Benchmark for Na2ZnGe2S6 (Cc)

Density: calculated: r²SCAN 2.91 g/cm³ | expt.: 2.947 g/cm³ (monoclinic, calculated from X-ray cell); 2.988 g/cm³ (monoclinic, calculated from X-ray cell)
Volume: calculated: rVV10 23.4 Å³/atom; LAK 23.72 Å³/atom; optB86b-vdW 23 Å³/atom; HSEsol 22.86 Å³/atom; GGA-PBEsol 22.91 Å³/atom; r2SCAN+D3 22.56 Å³/atom; BEEF-vdW 24.36 Å³/atom; PBE0 23.95 Å³/atom; r²SCAN 23.32 Å³/atom; vdW-DF-cx 22.92 Å³/atom; revTPSS 23.65 Å³/atom; r2SCAN0 23.18 Å³/atom; LDA 21.67 Å³/atom; HSE 24.03 Å³/atom | expt.: 22.68 Å³/atom (293 K, diffraction)
Band gap: calculated: GGA-PBEsol 2.22 eV; GLLB-SC, on the r2SCAN structure 4.10 eV; PBE0 4.21 eV; r2SCAN with spin-orbit coupling, on the r2SCAN structure 2.76 eV; LC-ωPBE, on the r2SCAN structure 8.55 eV; HSE06 with spin-orbit coupling, on the r2SCAN structure 3.49 eV; r²SCAN 2.76 eV; HISS, on the r2SCAN structure 3.97 eV; vdW-DF-cx 2.24 eV; DD-r2SCANH with spin-orbit coupling, on the r2SCAN structure 4.26 eV; LDA 2.14 eV; CAM-B3LYP, on the r2SCAN structure 6.27 eV; r2SCAN's gap plus its shift to 300 K, by r2SCAN's harmonic phonons, and in part a learned potential's expansion of a structure that it relaxed and DFT didn't, on the r2SCAN structure 2.25 eV; mBJ, on the r2SCAN structure 3.36 eV | expt.: 3.25 eV